{"compound": "orthorhombic CaCl2", "space_group": "Pnnm", "lab value": "volume = 28.09 Å³/atom (diffraction)", "method": "PBEsol", "mean atomic volume [Å³/atom]": 27.4}
{"compound": "beta-Si3N4", "system": "uniaxial ε_[1-100] = +2.4%, ε⊥ = 0", "lab value": "Si3N4 (amorphous): electron mass = 0.5 m_e (film, approximate value)", "method": "PBEsol", "remark": "doubtful", "electron effective mass m* [m_e]": 0.50}